Q: What does DFT (r2SCAN) give for AgAsO3 (P-1)?
A: The volume per atom is 15 Å³ per atom.
In experiments on AgAsO3 (Pca21), the volume is 13.57 Å³/atom (diffraction).

Task: estimate the r²SCAN0 result for MoZr15Ca16O48 (P-1).
Answer: volume per atom 13 Å³ per atom

Q: What does HSE06+D3 give for kesterite Cu2ZnGeS4 (I-4)?
A: The volume per atom is 18 Å³ per atom.

Task: estimate the r²SCAN+rVV10 result for Sc3AsS2 (Immm).
Answer: volume per atom 18 Å³ per atom

Task: estimate the hybrid DFT (HSE06) result for CaZnC2O6 (R-3).
Answer: volume per atom 11 Å³ per atom

Q: What does r²SCANh give for MgBiCsSe3 (P2_1/m)?
A: The volume per atom is 35 Å³ per atom.

Q: What does hybrid DFT (HSE06) give for CrPb15Te16 (Im-3m)?
A: The volume per atom is 34 Å³ per atom.

Task: estimate the DFT (r2SCAN) result for Mo6InRbSe6 (P-6).
Answer: volume per atom 24 Å³ per atom

Q: What does hybrid DFT (HSE06) give for Ca2MgWO6 (P21/c)?
A: The volume per atom is 12 Å³ per atom.
In the lab, it shows a volume of 11.60 Å³/atom (293 K, diffraction).

Task: estimate the r²SCAN+D4 result for AgTe5 (P-1).
Answer: volume per atom 30 Å³ per atom

Task: estimate the DFT (r2SCAN) result for B1 magnesium monoxide (no spin).
Answer: volume per atom 9 Å³ per atom
As measured, MgO (Fm-3m) has a volume of 9.33 Å³/atom (diffraction).

Task: estimate the r²SCAN+rVV10 result for Sn3Se3S (P21/m).
Answer: volume per atom 26 Å³ per atom

Task: estimate the DFT-LDA result for Cu3PdCa4 (Pmm2).
Answer: volume per atom 22 Å³ per atom

Task: estimate the DFT (r2SCAN) result for InWO4 (P-1).
Answer: volume per atom 15 Å³ per atom

Q: What does DFT (r2SCAN) give for anti-CdI2-type ditantalum carbide (no spin)?
A: The volume per atom is 14 Å³ per atom.
As measured, Ta2C (P-3m1) has a volume of 13.77 Å³/atom (293 K, diffraction).

Task: estimate the hybrid DFT (HSE06) result for tetragonal arsenic anhydride.
Answer: volume per atom 12 Å³ per atom
As measured, As2O5 (P212121) has a volume of 12.07 Å³/atom (diffraction).

Task: estimate the hybrid DFT (HSE06) result for V16HfNi4Cu3O48 (C2).
Answer: volume per atom 14 Å³ per atom

Task: estimate the r²SCAN+rVV10 result for Na3CrF6 (trisodium hexafluorochromate) (P2_1/c).
Answer: volume per atom 12 Å³ per atom
As measured, it has a volume of 12.39 Å³/atom (diffraction).

Task: estimate the DFT (r2SCAN) result for SnGa4C4 (P6_3mc).
Answer: volume per atom 13 Å³ per atom

Task: estimate the r²SCAN+rVV10 result for VCr2O8 (C2/m).
Answer: volume per atom 13 Å³ per atom

Task: estimate the DFT (r2SCAN) result for Pt4Y2Tm3 (P2_1/c).
Answer: volume per atom 22 Å³ per atom

Task: estimate the r²SCAN+rVV10 result for Zn16PtY2 (R3m).
Answer: volume per atom 15 Å³ per atom

Task: estimate the DFT (r2SCAN) result for CaV2O6 (calcium metavanadate) (C2/m).
Answer: volume per atom 12 Å³ per atom

Q: What does r²SCAN+rVV10 give for Nd2Te5 (Cmcm)?
A: The volume per atom is 31 Å³ per atom.
As measured, Nd2Te5 (Cmcm) has a volume of 30.62 Å³/atom (diffraction).

Task: estimate the DFT (r2SCAN) result for RbInTe2 (I-42d).
Answer: volume per atom 42 Å³ per atom

Task: estimate the DFT (r2SCAN) result for Ga24Co11P (I4/mmm).
Answer: volume per atom 15 Å³ per atom

Q: What does DFT (r2SCAN) give for Ga6Fe6Y (Immm)?
A: The volume per atom is 14 Å³ per atom.

Task: estimate the DFT (r2SCAN) result for Ba4YAu7F32 (P1) (no spin).
Answer: volume per atom 17 Å³ per atom

Q: What does r²SCAN+D4 give for GeSe (germanium(II) selenide) (Cmcm)?
A: The volume per atom is 27 Å³ per atom.
As measured, GeSe (Pnma) has a volume of 22.57 Å³/atom (diffraction).

Q: What does DFT (r2SCAN) give for Na2BaSi4 (Ima2)?
A: The volume per atom is 26 Å³ per atom.
As measured, it has a volume of 26.21 Å³/atom (296 K, diffraction).

Q: What does DFT (r2SCAN) give for BeZnSi2N4 (I-4)?
A: The volume per atom is 9 Å³ per atom.

Task: estimate the r²SCAN+rVV10 result for WY6O12 (R-3).
Answer: volume per atom 13 Å³ per atom
In the lab, it shows a volume of 13.48 Å³/atom (diffraction).